Calculated properties

* 4H-SnS2 (P63mc), sheet, 3 layers: PBE+D3(BJ) calculated band gap 1.34 eV [experiment: bulk SnS2 (4-layer polytype, P63mc): band gap 2.22 eV (optical absorption)]
* monoclinic MgZnBr4 (P2/m): PBE+D3 hole mass (harmonic mean over directions) 1.138 m_e